Simulation summary

crystal & functional & theoretical direct gap E_g^dir [eV] & experiment \\
\hline
NaCl-type lutetium nitride & B3LYP & 2.15 & smallest direct gap = 1.55 eV (optical absorption edge) \\